CoAlO3 (R-3)
functional: LDA
mean atomic volume: 8.3 Å3/atom

LaBa3As2 (Immm)
functional: r²SCAN
mean atomic volume: 35.6 Å3/atom

Mg2HfTiO6 (P4mm)
functional: GGA-PBEsol
mean atomic volume: 12.9 Å3/atom

cubic lithium sulfide
functional: GGA-PBEsol
mean atomic volume: 15.1 Å3/atom
measured: volume 15.62 Å³/atom (diffraction)

WNbS2Te2 (Pm)
functional: PBE+D3(BJ)
mean atomic volume: 21.2 Å3/atom

NiHf3Si4 (Pm)
functional: GGA-PBEsol
mean atomic volume: 15.8 Å3/atom

ordered W0.6Mo0.4Si2 (C2/m)
functional: PET-MAD-S 1.6 (machine-learned potential)
mean atomic volume: 13.3 Å3/atom

ordered Mg0.8Zn0.2O (Immm)
functional: rigid-ion Morse (force field)
mean atomic volume: 9.4 Å3/atom

SnGeSi2O8 (Pm)
functional: rigid-ion Morse (force field)
mean atomic volume: 9.5 Å3/atom

LaRu3Si2 (P6/mmm)
functional: PET-MAD-S 1.6 (machine-learned potential)
mean atomic volume: 16.7 Å3/atom
measured: LaRu3Si2 (P63/m): volume 16.55 Å³/atom (diffraction)

orthorhombic germanium monosulfide (Pnma)
functional: rev-vdW-DF2
mean atomic volume: 21.0 Å3/atom
measured: volume 20.54 Å³/atom (diffraction)

PbSi5Ge4C2 (Cm)
functional: PET-MAD-S 1.6 (machine-learned potential)
mean atomic volume: 18.7 Å3/atom

lithium (Li) (Im-3m)
functional: SevenNet-0 (machine-learned potential)
mean atomic volume: 20.1 Å3/atom
measured: volume 21.61 Å³/atom (293 K, diffraction)

ordered Co2As0.25P0.75 (Pm)
functional: GGA-PBEsol
mean atomic volume: 10.5 Å3/atom

In2TeSe (Pmn21)
functional: rev-vdW-DF2
mean atomic volume: 33.1 Å3/atom

bismuth oxyselenide (Bi2O2Se) (Fmmm)
functional: GGA-PBEsol
mean atomic volume: 18.2 Å3/atom
measured: Bi2O2Se (I4/mmm): volume 18.49 Å³/atom (diffraction)

C14 Mg2Sr
functional: GGA-PBEsol
mean atomic volume: 30.4 Å3/atom
measured: volume 31.40 Å³/atom (diffraction)

wurtzite indium antimonide
functional: GGA-PBE
mean atomic volume: 36.5 Å3/atom
measured: InSb (F-43m): volume 33.85 Å³/atom (diffraction)

ordered Al0.125In0.125Ga0.75Sb (F-43m)
functional: GGA-PBE
mean atomic volume: 30.8 Å3/atom

rhombohedral graphite (C) (R-3m)
functional: r2SCAN+rVV10
mean atomic volume: 8.7 Å3/atom
measured: volume 8.74 Å³/atom (diffraction)

LaFe2Si2 (I4/mmm)
functional: PET-OMat-S (machine-learned potential)
mean atomic volume: 16.3 Å3/atom

lithium bismuthate (LiBiO3) (R-3c)
functional: GGA-PBEsol
mean atomic volume: 12.0 Å3/atom

Tl4V2O7 (P-3m1)
functional: r²SCAN
mean atomic volume: 18.3 Å3/atom
measured: volume 18.17 Å³/atom (293 K, diffraction)

CuAl (P4/mmm)
functional: PET-OMat-S (machine-learned potential)
mean atomic volume: 13.3 Å3/atom
measured: CuAl (C2/m): volume 14.03 Å³/atom (diffraction)